Calculated properties

Rb2CuAmCl6 (C2/m) by r2SCAN+rVV10 -> ΔH_f -2.01 eV atom⁻¹
La2Pt3CuAs4 (P-4m2) by r²SCAN -> La-site V_zz 2.04 ×10²¹ V/m², quadrupole asymmetry parameter for lanthanum 0.12, magnitude of the La quadrupole coupling constant 10.1 MHz, La NQR frequency ν_NQR (highest line) 2.17 MHz, Cu-site V_zz 0.09 ×10²¹ V/m², quadrupole asymmetry parameter for copper 0.00
cubic SrIn2O4 (Fd-3m) by GW (G0W0 from r2SCAN) -> calculated bandgap energy 3.70 eV [expt.: SrIn2O4 (orthorhombic, Pnma): band gap 3.8 eV (powder, UV-vis diffuse reflectance)]
zinc-blende SnGe by r²SCAN -> Ge 4p PDOS per atom integrated over occupied states 2.8, centroid of the occupied Ge 4p PDOS (E_F = 0) -3.22 eV